Calculated properties

* rhombohedral MgCsH<sub>3</sub> (No. 166): r²SCAN atomic volume 17 Å3/atom
* cubic BiLi<sub>2</sub>Rb (No. 225): r²SCAN+rVV10 formation enthalpy -0.5 eV per atom
* monoclinic TiUPaO<sub>6</sub> (No. 7): r²SCAN mass density 9.01 g/cm^3, formation energy with respect to competing phases 26 meV/atom, cohesive energy 7.34 eV per atom, Fermi-level density of states 0.17 per eV per atom
* tetragonal AuI (No. 138): HSE06 atomic volume 40 Å3/atom
* ZrNBr (P-3m1): r²SCAN+rVV10 net spin moment 0.0 Bohr magnetons per atom
* tetragonal In<sub>5</sub>RuLa (No. 123): r²SCAN formation enthalpy -0.4 eV per atom
* cubic PaRbS<sub>3</sub> (No. 221): HSE06 computed direct gap E<sub>g</sub>^dir 2.13 eV
* Si2(CN2)N2 (C2): r²SCAN+rVV10 computed VBM–CBM gap 5.2 eV
* monoclinic CrFeRb<sub>2</sub>Br<sub>6</sub> (No. 9): a test of r²SCAN+U+rVV10's magnetic order (no splitting calculated) average altermagnetic splitting ⟨ΔE⟩ from HSE06 0.000 eV
* monoclinic WMnCdI<sub>7</sub> (No. 12): r²SCAN+U+rVV10 formation enthalpy -0.5 eV per atom
* orthorhombic IrOsW (No. 62): PBE formation enthalpy -0.1 eV per atom
* hexagonal SnPdPu (No. 189): PBE formation enthalpy -0.6 eV per atom
* tetragonal CdBiO<sub>2</sub>Br (No. 107): optB86b-vdW formation enthalpy -1.2 eV per atom
* monoclinic Ta<sub>2</sub>SrF<sub>12</sub> (No. 10): r²SCAN+rVV10 atomic volume 17 Å3/atom
* MnPt3Zn2 (P4/mmm): PBE mass density 14.60 g/cm^3, formation energy with respect to competing phases 2 meV/atom, cohesive energy 4.32 eV per atom, Fermi-level density of states 0.28 per eV per atom
* triclinic B<sub>4</sub>S<sub>6</sub>Cl<sub>4</sub> (No. 1): r²SCAN+D4 atomic volume 24 Å3/atom
* tetragonal NdB<sub>4</sub> (No. 127): PBE atomic volume 11 Å3/atom; vs lab value: volume 10.56 Å³/atom (diffraction)
* Ga3SbTe3 (Cm): HSE06 computed VBM–CBM gap 0.7 eV
* VWB4 (P6/mmm): r²SCAN compression modulus 318 GPa
* cubic BiTl<sub>2</sub>NaF<sub>6</sub> (No. 225): HSE06 computed VBM–CBM gap 5.0 eV
* monoclinic OsRhLi<sub>4</sub>O<sub>6</sub> (No. 5): r²SCAN computed VBM–CBM gap 1.2 eV
* romarchite (SnO): PBE mass density 5.90 g/cm^3, formation energy with respect to competing phases -13 meV/atom, cohesive energy 4.41 eV per atom; vs lab value: density 6.45 g/cm³ (given as specific gravity), cohesive energy 837.1 kJ/mol (standard enthalpy of atomisation at 298 K)
* hexagonal NiZr<sub>2</sub>As<sub>2</sub> (No. 194): r²SCAN+rVV10 atomic volume 17 Å3/atom
* Mn2TaMoO6 (R3), transition: Curie: r²SCAN+U fit to orders mean-field Curie temperature from energy mapping 231 K, Curie–Weiss temperature Θ<sub>CW</sub> from exchange parameters fitted to magnetic orderings -293 K
* rock salt EuS: PBE maximum atomic magnetic moment μ<sub>max</sub> 6.72 μB, magnetic polarization J 1.62 T, absolute value of the spin polarization at E<sub>F</sub> 81 %, energy of the lowest non-ferromagnetic order relative to the ferromagnetic state 24.7 meV per magnetic atom; vs lab value: saturation magnetisation 1.488 T (0 K)
* hexagonal Li<sub>4</sub>OI<sub>2</sub> (No. 174): PBE atomic volume 22 Å3/atom
* tetragonal V<sub>2</sub>Cs<sub>7</sub>F<sub>11</sub> (No. 139): r²SCAN+U energy of the lowest non-ferromagnetic order relative to the ferromagnetic state -17 meV per magnetic atom
* monoclinic GeF<sub>2</sub> (No. 14): HSE06 computed VBM–CBM gap 4.2 eV
* orthorhombic V<sub>2</sub>TiSi<sub>4</sub>Sb<sub>2</sub> (No. 63): PBE atomic volume 16 Å3/atom
* orthorhombic GaLi<sub>2</sub> (No. 63): PBE formation enthalpy -0.3 eV per atom; vs lab value: formation enthalpy -73.8 kJ/mol (by direct reaction calorimetry)
* monoclinic Sc<sub>5</sub>CsS<sub>8</sub> (No. 12): HSE06 computed VBM–CBM gap 2.5 eV
* tetragonal Mn<sub>2</sub>GeO<sub>6</sub> (No. 113): r²SCAN mass density 5.57 g/cm^3, cohesive energy 4.98 eV per atom